Calculated properties

[r²SCAN] ZnAsP (No. 24): cell volume per atom = 19.9 A^3/atom
[SCAN] Mg3PN3 (No. 194), at 6 gigapascals: cell volume per atom = 12.2 A^3/atom
[PBEsol] CaPbY4O8 (No. 216): cell volume per atom = 16.0 A^3/atom
[PBEsol] Pd3S (No. 63): cell volume per atom = 15.2 A^3/atom
[GAM] Au3Ni4Si (No. 123), at 9 gigapascals: cell volume per atom = 12.9 A^3/atom
[MACE-MPA-0 (machine-learned potential)] LaAlAs2O6 (R-3): cell volume per atom = 13.0 A^3/atom
[r²SCAN] TaRu4Al3 (No. 65): cell volume per atom = 13.9 A^3/atom
[PET-MAD-S 1.6 (machine-learned potential)] Ba2LaNbO6 (C2/m), -3% uniaxial strain along [010]: cell volume per atom = 15.9 A^3/atom; vs experimental value: unstrained Ba2LaNbO6 (C2/m): volume = 16.10 Å³/atom (diffraction)
[AM05] VIrRhCo (No. 47), at 4 gigapascals: cell volume per atom = 12.3 A^3/atom
[MACE-MPA-0+D3(BJ) (machine-learned potential)] POBr3 (Pmn21): cell volume per atom = 32.1 A^3/atom; vs experimental value: POBr3 (Pnma): volume = 29.13 Å³/atom (diffraction)
[SCAN] AlB2-type TiB2 (P6/mmm): cell volume per atom = 8.5 A^3/atom; vs experimental value: volume = 8.59 Å³/atom (diffraction)
[SevenNet-l3i5 (machine-learned potential)] Co4PtNi4 (I4/mmm), +1.2% uniaxial strain along [100]: cell volume per atom = 11.5 A^3/atom
[PBEsol] MnCo2Pt5 (Cmmm): cell volume per atom = 13.8 A^3/atom
[MACE-MPA-0 (machine-learned potential)] MnFe2PdNi2 (No. 99): cell volume per atom = 12.7 A^3/atom
[PET-OMat-S (machine-learned potential)] ZrGe4SiN8 (No. 82): cell volume per atom = 12.1 A^3/atom
[PBEsol] Au2InSb (No. 2): cell volume per atom = 21.4 A^3/atom